NiV2O6 in P2/m / r²SCAN+U / volume: 11.9 A^3/atom [measured: NiV2O6 (P-1): volume = 10.88 Å³/atom (diffraction)]
Nb5In2Te2 in I4/mmm / PBEsol / G: 30 GPa / Young's modulus: 79 GPa
KTaB2O6 in Cmc21 / r2SCAN / magnetic moment per atom: 0.00 μ_B/atom
Sr2La2Bi3 in R-3m / r²SCAN+rVV10 / crystallographic density D_x: 6.25 g/cm³ / formation energy ΔE_cp relative to the most competing phases: 124 meV atom⁻¹ / cohesive energy (E_coh): 3.91 eV atom⁻¹ / DOS at the Fermi level: 0.05 per eV per atom
Sc3SiB6 in P2/m, element: Si / r2SCAN / E_surf for the lowest-energy termination of the most easily formed face: 1.03 J/m^2 / exposed Si fraction on the most stable surface (top view): 93 %
LaCuOS in P4/nmm / r2SCAN / theoretical band-gap energy: 1.94 eV [measured: band gap = 3.1 eV (ZrCuSiAs type)]
ordered Sn0.125Si0.875 in P-43m / r2SCAN / crystallographic density D_x: 3.01 g/cm³ / formation energy ΔE_cp relative to the most competing phases: 80 meV atom⁻¹ / cohesive energy (E_coh): 4.41 eV atom⁻¹
ordered K0.5Na0.5ZnP in P-3m1 / r²SCAN+rVV10 / G: 33 GPa / Young's modulus: 79 GPa
Cd3(BO3)2 in Pnnm / HSE06 / theoretical band-gap energy: 3.22 eV
CaF2-type PtGa2, (110) surface plane / r2SCAN / E_surf: 1.13 J/m^2
TiMoTe in I4/mmm, (001) surface plane / r2SCAN / E_surf: 0.47 J/m^2
FeRh in P4/nmm, (111) surface plane / r2SCAN / E_surf: 2.32 J/m^2